Calculated properties

At the DFT (r2SCAN) level, At2Ba7H12 [P-6] shows a volume of 22 Å³/atom.

According to DFT (r2SCAN), AuBaGe3Sr [Fmmm] has a volume of 26 Å³/atom.

According to r²SCAN+rVV10, C9H4CoN2O4 [P21/c] has a volume of 10 Å³/atom.

According to DFT (r2SCAN), Fe2Zn3Zr3 [P-62m] has a volume of 17 Å³/atom.

At the DFT (r2SCAN) level, Co4Ga3V [I4/mmm] shows a volume of 12 Å³/atom.

According to DFT (r2SCAN), Al4Pd3PtSr2 [P-4m2] has a volume of 20 Å³/atom.

At the r²SCAN+rVV10 level, Cs3Rh2Br9 [P63/mmc] shows a volume of 32 Å³/atom.

According to DFT (r2SCAN), In2Mg5Sn4 [P2/m] has a volume of 25 Å³/atom.

At the r²SCAN+U level, YPu3O8 [R-3m] shows a volume of 13 Å³/atom.

At the r²SCAN+rVV10 level, AsCsHNa [P3m1] shows a volume of 28 Å³/atom.

According to r²SCAN+rVV10, AuCl4I [C2/c] has a volume of 31 Å³/atom.

At the DFT (r2SCAN) level, Au13Pd3 [Amm2] shows a volume of 17 Å³/atom.

At the DFT (r2SCAN) level, Sc4C2BiS [P-6m2] shows a volume of 17 Å³/atom.

At the DFT (r2SCAN) level, C3WY3 [Cmcm] shows a volume of 17 Å³/atom.

At the DFT (r2SCAN) level, BiF4Na [P4/mmm] shows a volume of 14 Å³/atom.

At the DFT (r2SCAN) level, YMg2Co9 [R-3m] shows a volume of 14 Å³/atom.

At the DFT (r2SCAN) level, Cu2Sc3Zn [P-3m1] shows a volume of 17 Å³/atom.

At the DFT (r2SCAN) level, P2Pt7Sc [I4/mmm] shows a volume of 16 Å³/atom.

According to r²SCAN+rVV10, HoAgTe2 [P-421m] has a volume of 29 Å³/atom.

At the DFT (r2SCAN) level, PrZn11 [I41/amd] shows a volume of 16 Å³/atom.

According to DFT (r2SCAN), Br2CaEuH2O2 [P3m1] has a volume of 18 Å³/atom.

Experiment gives Al8Co2Yb (Pbam) a volume of 16.05 Å³/atom (diffraction). At the DFT (r2SCAN) level, Al8Co2Yb [Pbam] shows a volume of 16 Å³/atom.

At the DFT (r2SCAN) level, CCaFe2Si [Cmcm] shows a volume of 14 Å³/atom.

At the DFT (r2SCAN) level, Au8Zn [Immm] shows a volume of 17 Å³/atom.